GGA-PBEsol gives Rb2H2Te [C2/c] a lowest zone-center optical phonon frequency (negative if imaginary) of -109.7 cm-1, an average electronic part of the relative permittivity of 3.658 and a n_avg (long-wavelength limit, mean over directions) of 1.913.
r²SCAN+D4 gives LaRbO2 [P6_3/mmc] (on the lattice of KLaO2) a static εr of 15.2.
LAK predicts that TiMoCu [P4/nmm] (+1.5% biaxial strain in the (100) plane, other dimensions held) has a DOS near EF (about ±0.2 eV) of 0.477 states/eV per atom.
r²SCAN+rVV10 gives tin sesquioxide (Sn2O3) [R-3] (+1.2% biaxial strain in the (0001) plane) a lowest zone-center optical phonon frequency (negative if imaginary) of 115.6 cm-1.
r²SCAN predicts that Sr2SiS4 [Ama2] has a heat of formation of -1.82 eV per atom.
HSE06+D3(BJ) gives Cu2Si2S3O3 [Pmm2] (remark: doubtful) a theoretical energy band gap of 1.11 eV.
In the lab, unstrained NbSiAs (P4/nmm) shows a volume of 16.04 Å³/atom (diffraction). HSE gives NbSiAs [P4/nmm] (-2% biaxial strain in the (110) plane) a mean atomic volume of 15.4 Å^3/atom.
r²SCAN-L predicts that Al2Fe5 [R-3m] (remark: doubtful: it includes the strain energy of another functional's geometry) has a heat of formation of -0.23 eV per atom.
GGA-PBEsol predicts that Cd2ZnS2Te [Imm2] (remark: doubtful) has an orientationally averaged effective hole mass (harmonic average) of 0.192 m0.
PBEsol+DMFT predicts that PtCuPd4Fe2 [Cmmm] (at 16 GPa) has a maximum long-time d-shell magnetic moment in the paramagnetic phase of 2.917 μB and a largest instantaneous d-shell moment m_inst of 3.037 μB.
PET-MAD-S 1.6 (machine-learned potential) predicts that Au2RhSc [P4/mmm] (+1.5% uniaxial strain along [110]) has an energy difference ΔE with respect to the unstrained lattice of 0.986 meV atom⁻¹ and a tension-positive uniaxial stress of 1.262 GPa.
r²SCAN gives CoFeB [Ima2] a mean atomic volume of 8.8 Å^3/atom.
GGA-PBEsol predicts that Ni4Lu3YSb4 [P-43m] has a B0 of 106 GPa.
HSE predicts that Pb2Ca6NF [Fm-3m] has a theoretical energy band gap of 0.65 eV.
HSE gives Cd2Zn2SeTe3 [Amm2] a mean atomic volume of 30.5 Å^3/atom.
PET-OMAD-S (machine-learned potential) predicts that Hg3Mg2S4Se [R3m] has a heat of formation of -0.66 eV per atom.
DFT-LDA gives Pb2TeBr2 [R-3m] an orientationally averaged effective hole mass (harmonic average) of 0.533 m0, a VRH shear modulus G of 12.20 GPa, an E_VRH of 31.54 GPa, an elastic stiffness c11 of 50.43 GPa and an elastic stiffness c12 of 16.74 GPa.
GGA-PBEsol gives SnCdK2S4 [I-4] a static εr of 12.0.
GGA-PBEsol gives ZrAlB4 [Pmma] (2 + 2 superlattice) a DOS near EF (about ±0.4 eV) of 0.159 states/eV per atom, a VRH shear modulus G of 158.7 GPa, an E_VRH of 385.3 GPa, a ν (Hill average) of 0.214, a longitudinal sound speed in the polycrystalline material of 9.522 km s⁻¹ and a transverse sound velocity vt of the polycrystalline aggregate of 5.744 km s⁻¹.
HSE gives Cu3MgPd2 [P4/mmm] a heat of formation of -0.23 eV per atom.
HSE12 predicts that Sc2SiSe [R-3m] has a mean atomic volume of 20.6 Å^3/atom.
HSE06+D3(BJ) predicts that BiAuOSe [P4/nmm] has a theoretical minimum vertical band gap of 1.173 eV and an orientationally averaged effective hole mass (harmonic average) of 0.280 m0.
r²SCAN gives Ca6InGaO2 [Fm-3m] (at 4 GPa) a DOS near EF (about ±0.2 eV) of 0.673 states/eV per atom.
MACE-MPA-0 (machine-learned potential) gives GaNiTi [P-62m] (+1% biaxial strain in the (10-10) plane) a lowest zone-center optical phonon frequency (negative if imaginary) of 113.6 cm-1.
SevenNet-0 (machine-learned potential) gives InMg5Si [P4/mmm] a lowest zone-center optical phonon frequency (negative if imaginary) of 71.01 cm-1.
GGA-PBEsol predicts that AgCd2Fe [P4/mmm] (remark: without LO-TO splitting) has a maximum zone-center phonon frequency (no LO-TO splitting) of 206 cm-1.
SevenNet-l3i5 (machine-learned potential) gives Ta2Lu4ScYO14 [C2/m] (remark: doubtful: the cell and its end members may not have kept one structure) an energy of mixing ΔE_mix (reference states: YLu2TaO7 and ScLu2TaO7, both in space group Cmcm) of -3.295 meV atom⁻¹.
rVV10 gives V2WS5Te [Cm] (on the lattice of WMo2S5Te) a magnetization M of 0.12 μ_B/atom.
GGA-PBEsol gives Au3Nb2Ta [P4/mmm] an elastic stiffness c33 of 287.6 GPa, an elastic stiffness c44 of 127.1 GPa, a Drude plasma energy ħω_p averaged over directions of 6.815 eV, an in-plane Drude plasma frequency of 7.630 eV, a Drude plasma energy ħω_p along the c axis of 4.785 eV and a ρ0λ averaged over transport directions of 7.050 10⁻¹⁶ Ω m².
GGA-PBEsol gives Mn2FeRu [Pmm2] (at 4 GPa) a lowest zone-center optical phonon frequency (negative if imaginary) of 156.8 cm-1.
DFT-LDA gives Sn4InCo [P4/mmm] a heat of formation of 0.00 eV per atom.
r²SCAN predicts that ordered PbS0.5Se0.5 [C2/m] has a heat of formation of -0.68 eV per atom.